a trigonal calcium magnesium sulfide CaMg2S3(11-20) slab (space group P-3m1) (9.4 Å thick) was studied in HSE06, where its calculated band gap equals 2.84 eV.
Within HISS+SOC, tetragonal beryllium cadmium telluride Be4CdTe5 (space group I-4m2) is found to have a calculated band gap of 2.44 eV.
a tetragonal europium nickel germanide EuNiGe3(100) slab (space group I4mm) (4.3 Å thick) was studied in HSE06, where its calculated band gap equals 0.00 eV. When bulk EuNiGe3 (I4mm) is measured, the band gap is 0 eV (metallic, no gap).
Within HSE12+SOC, a (100)-oriented slab of Sr2ZnPAs (~14 Å thick, indexed on the ordered crystal's axes) is found to have a calculated band gap of 1.35 eV.
orthorhombic In2Ga3AsSb4 (space group Imm2) was studied in r2SCAN, where its calculated band gap equals 0.00 eV.
The (110) surface of tetragonal Pt3Ni2Au intermetallic (space group P4/mmm) (7.7 Å thick) was studied in r2SCAN, where its calculated band gap equals 0.00 eV.
Within HSE06, tetragonal Mg4ZnIn5 intermetallic (space group P4/mmm) is found to have a calculated band gap of 0.00 eV.
Within HISS, a tetragonal zirconium titanium carbide ZrTi2C3(110) slab (space group I4/mmm) (6.7 Å thick) is found to have a calculated band gap of 0.00 eV.
a rhombohedral cesium potassium gold arsenide Cs3K2AuAs2(11-20) slab (space group R-3m) (6.0 Å thick) was studied in r2SCAN (remark: doubtful: the gap is so narrow that the bands may be crossed or inverted), where its calculated band gap equals 0.07 eV.
monoclinic In2Al5GaB2P10 (space group Cm) was studied in r2SCAN, where its calculated band gap equals 0.53 eV.
Within v2-sregTM, the (010) surface of V5Ni (space group Cmmm) (12.0 Å film) is found to have a calculated band gap of 0.00 eV.
Within r2SCAN, a rhombohedral CoPdGe2Si2(11-20) slab (space group R3m) (4.0 Å thick) is found to have a calculated band gap of 0.00 eV.
Within HSE06, an orthorhombic rhodium platinum boride RhPt2B(100) slab (space group Pmmn) (6.9 Å thick) is found to have a calculated band gap of 0.00 eV.
Within r2SCAN+SOC, a tetragonal strontium scandium arsenide SrScAs(100) slab (space group I4/mmm) (8.7 Å thick) is found to have a calculated band gap of 0.00 eV.
monoclinic indium gallium aluminum selenide In2GaAlSe6 (space group C2/c) was studied in GW (G₀W₀@r2SCAN), where its calculated band gap equals 1.62 eV.
Within HSE06, a rhombohedral nickel gold antimonide Ni3AuSb8(0001) slab (space group R-3) (3.6 Å thick) is found to have a calculated band gap of 0.00 eV.
Co2Cu2Al (space group I4/mmm) was studied in HISS, where its calculated band gap equals 0.00 eV.
The (100) surface of tetragonal SrAu2Al2 intermetallic (space group P4/nmm) (4.4 Å thick) was studied in HSE06, where its calculated band gap equals 0.00 eV.
Within HSE12s, a (010) film of Ca2VO4 (about 14 Å thick (on the ordered crystal's own axes), with Sr for the outermost Ca) is found to have a calculated band gap of 3.28 eV.
The (010) surface of triclinic La8CuSn2 intermetallic (space group P-1) (19.3 Å thick) was studied in HSE03, where its calculated band gap equals 0.00 eV.
A (110)-oriented slab of MgRuGa intermetallic (film thickness ~14 Å) was studied in HISS, where its calculated band gap equals 0.00 eV.
Within HSE06, the (001) surface of monoclinic PdNi2Sn4 intermetallic (space group C2/m) (10.1 Å thick) is found to have a calculated band gap of 0.00 eV.
Within LDA, hexagonal FeGa2Al6 intermetallic (space group P-62m) is found to have a calculated band gap of 0.00 eV.
Within r2SCAN, the (110) surface of tetragonal Pd8Sn intermetallic (space group I4/mmm) (11.7 Å thick) is found to have a calculated band gap of 0.00 eV.
Within HSE06, rhombohedral Mg3ZnGe2O8 (space group R-3m) is found to have a calculated band gap of 4.32 eV.
Within HSE06, Pd3In (space group Fmmm) is found to have a calculated band gap of 0.00 eV.
Within PBEsol, a monoclinic Ti8C2N3(110) slab (space group C2/m) (5.1 Å thick) is found to have a calculated band gap of 0.00 eV.
The (001) surface of monoclinic Hf2CoNi6 intermetallic (space group C2/m) (17.8 Å thick) was studied in HISS, where its calculated band gap equals 0.00 eV.
Within HSE06, hexagonal barium hafnium arsenide BaHfAs2 (space group P6_3/mmc) is found to have a calculated band gap of 0.00 eV.
Within HSE06, the (110) surface of cubic ZrNiCuAl intermetallic (space group F-43m) (8.6 Å thick) is found to have a calculated band gap of 0.00 eV.
tetragonal Ni2AuCu intermetallic (space group P4mm) was studied in optB86b-vdW, where its calculated band gap equals 0.00 eV.
Within HISS, a monoclinic Bi2SO6(001) slab (space group C2/c) (3.9 Å thick) is found to have a calculated band gap of 5.64 eV.